Simulation summary

PBE0@PBE run on cadmium metastannate [R32], biaxially strained by -1.5% in the (11-20) plane finished: calculated E_gap = 2.68 eV; vs experimental value: unstrained CdSnO3 (Pnma): band gap 3.0 eV (powder)
r2SCAN+rVV10 run on Sn2SiC [Cm], on the lattice of Ge2SiC finished: calculated E_gap = 0.00 eV
PBE run on Ni8As6BiSb [Fmm2], ε_[001] = -3%, uniaxial finished: cell length a = 7.565 Å, b-axis length = 10.34 Å, lattice parameter c = 12.69 Å, theoretical density = 8.364 g/cc, mean nearest-neighbour (NN) spacing = 2.444 Å, shortest Sb–neighbor distance in the first coordination shell = 2.537 Å
LDA run on TiGeO4 [Pnc2] (remark: doubtful: it includes the strain energy of another functional's geometry) finished: formation energy from the elements = -2.69 eV atom⁻¹
rev-vdW-DF2 run on PHF2 [P212121], -1.5% biaxial strain in the (001) plane finished: mean atomic volume = 13.0 Å^3/atom
rSCAN run on GaSc2InN4 [I-4m2] finished: mean atomic volume = 11.3 Å^3/atom
PBEsol run on L12 Cu3Au [Pm-3m], biaxially strained by -1.6% in the (001) plane finished: mean atomic volume = 12.8 Å^3/atom; vs experimental value: unstrained Cu3Au (Pm-3m): volume 13.08 Å³/atom (diffraction)
PBE+U run on Hf2PbSrO6 [P4/mmm] (remark: doubtful) finished: electron band mass = 0.83 mₑ
PBEsol run on ordered Ir2Si0.5Ge0.5 [P-6m2] finished: near-Fermi-level density of states (DOS, window half-width ≈ 0.2 eV) = 0.492 states/eV per atom
PBEsol run on In2AsP [P-4m2] (remark: doubtful: so small a gap may close between the k-points) finished: calculated E_gap = 0.09 eV
HSE06@PBE run on ZnSiN2 [P3m1] finished: calculated smallest valence-to-conduction band gap at the same k-point = 2.071 eV
PBE run on GeFe2O4 [Fd-3m], -0.8% uniaxial strain along [111] finished: near-Fermi-level density of states (DOS, window half-width ≈ 0.4 eV) = 0.486 states/eV per atom, spin polarization near the Fermi level = -98.95 %, max. atomic spin moment ms = 3.583 μ_B, energy relative to the unstrained structure = 0.257 meV atom⁻¹, uniaxial tensile stress (negative in compression) = -0.885 GPa; vs experimental value: GeFe2O4 (Fd-3m): ordered moment 3 μB (for Fe, give or take 0.1, in a non-coplanar order with six propagation vectors, by neutron diffraction, on a single crystal)
revPBE run on trigonal BaSi2 [P-3m1], -4.5% biaxial strain in the (0001) plane finished: calculated E_gap = 0.00 eV; vs experimental value: unstrained BaSi2 (orthorhombic BaSi2 type, Pnma): band gap 1.3 eV (300 K, indirect)
PBE0 run on ordered GeS0.5Se0.5 [R-3m] (remark: doubtful: the step to a band edge, which was taken from another method's bands, may not hold here) finished: calculated E_gap = 0.00 eV; vs experimental value: GeS0.5Se0.5 (alloy, Pnma): band gap 1.38 eV (polarised absorption and photoreflectance)
LDA run on hafnium(IV) telluride [P-3m1], at 8 gigapascals finished: mean atomic volume = 24.1 Å^3/atom
r2SCAN run on TiHfSrBaO6 [P4/mmm] (remark: doubtful: it includes the strain energy of another functional's geometry) finished: total-energy difference E − E(ordered P42/mmc) = -6.133 meV atom⁻¹